DFT results

Formula & Symmetry & System & experiment & Method & Remark & Result \\
\hline
(110) BaScTe$_3$ surface & C2/m & 11.0 Å slab & - & HISS+SOC & - & ionization energy 4.55 eV \\
GeTaO$_3$ & C2 & - & - & r2SCAN & - & D$_{calc}$ 6.393 g cm⁻³; average nearest-neighbor distance 1.994 Å; a-axis length 5.277 Å; cell length b 9.078 Å; c-axis lattice parameter 6.742 Å; β (conventional cell) 104.1 deg \\
Ca$_3$Hf$_2$TiIr$_3$Ga$_3$ & Imm2 & - & - & TM & doubtful: it includes the strain energy of another functional's geometry & mixing energy relative to CaTiIrGa and CaHfIrGa in the F-43m structure -2.150 meV/atom \\
SrThBr$_6$ & Pmma & 2D slab, N = 2 layers & - & r2SCAN+D3(BJ) & - & electron band mass 8.39 m_0 \\
(11-20) ZnInF$_6$ surface & R-3 & 5.3 Å slab & - & LDA & - & DOS near E$_F$ (about ±0.2 eV) 1.175 states/eV per atom \\
LiCu$_8$ & C2/m & - & - & HSE06 & - & mean atomic volume 12.1 Å^3/atom \\
In$_5$AlP$_4$Sb$_2$ & Pmm2 & neutral Al antisite on the Sb site (Al$_{Sb}$), 24-atom supercell, elemental reference states & - & PBEsol & doubtful & defect formation enthalpy ΔH$_f$ 1.75 eV \\
D022 TaAl$_3$ & - & Au replacing Al (Au$_{Al}$) (site 1 of 2), 1/27 substitution & - & r2SCAN & - & substitution energy 0.72 eV \\
CsAgPSe$_3$ & P2$_1$/c & neutral vacancy on the Se sublattice (V$_{Se}$) (site 2 of 3), calculated in a cell of 24 atoms & undoped CsAgPSe3 (P21/c): band gap 2.55 eV (powder, 295 K, diffuse reflectance) & r2SCAN & - & calculated largest spacing between adjacent energy levels near the Fermi level 2.011 eV; calculated energy separation between the highest filled and lowest empty states 2.011 eV \\
PtTe & R-3m & Zr replacing Pt (Zr$_{Pt}$), 1/14 substitution & - & r2SCAN & doubtful: it includes the strain energy of another functional's geometry & substitution energy -0.96 eV \\
Sc$_4$Mo$_4$B$_3$C$_3$ & P-1 & - & - & optB86b-vdW & doubtful: it includes the strain energy of another functional's geometry & formation energy from the elements -0.38 eV/atom \\
anatase TiO$_2$ & I4$_1$/amd & - & formation enthalpy -941.4 kJ/mol (anatase, 298 K) & r2SCAN & - & formation energy from the elements -3.37 eV/atom \\
La$_7$Zr & Fm-3m & Lu replacing La (Lu$_{La}$) (next to 12 La), 1/28 substitution & - & SOGGA11 & doubtful: it includes the strain energy of another functional's geometry & substitution energy -0.57 eV \\
InGa3Al2P6 & Pmm2 & neutral Ga-on-P antisite (site 1 of 6), 24-atom cell, from the pure elements & - & PBEsol & - & defect formation enthalpy ΔH$_f$ 2.54 eV \\
Ag6Cu & R-3m & neutral Cu interstitial, 28-atom cell & - & r2SCAN & - & max. displacement of host atoms 1.956 Å \\
Pb$_4$O$_2$SBr$_2$ & C2/m & - & - & PBEsol & - & formation energy from the elements -1.02 eV/atom \\
Hf2Zr2MoC5 & R3m & - & - & HSE12 & - & DOS near E$_F$ (about ±0.4 eV) 0.144 states/eV per atom \\
(110) CuSnSb surface & F-43m & 4.6 Å slab & - & WC & - & calculated energy gap 0.00 eV \\
(100) CaAgCuSi$_2$ surface & I-4m2 & 6.2 Å slab & - & AM05 & - & DOS near E$_F$ (about ±0.2 eV) 0.344 states/eV per atom \\
Hf$_3$TiBi$_4$ & Pmmn & - & - & r2SCAN+SOC & doubtful: it includes the strain energy of another functional's geometry & formation energy from the elements -0.21 eV/atom \\
(001) NbNi$_4$ surface & Imma & 12.2 Å slab & - & r2SCAN+rVV10 & - & DOS near E$_F$ (about ±0.2 eV) 0.751 states/eV per atom \\
Si$_5$C & P2/m & neutral vacancy on the C sublattice (V$_{C}$), calculated in a cell of 48 atoms & - & r2SCAN & doubtful: a label or description may not fit the structure that was computed & average outward breathing displacement of the defect's nearest neighbours 0.570 Å \\
GaAl$_5$Sb$_6$ & Pmm2 & neutral vacancy on the Sb sublattice (V$_{Sb}$) (site 4 of 4), 48-atom supercell, elemental reference states & - & r2SCAN & doubtful & defect formation enthalpy ΔH$_f$ 3.82 eV \\
LuScFe$_4$C$_4$ & F222 & - & - & MACE-MPA-0 (machine-learned potential) & - & mean atomic volume 10.6 Å^3/atom \\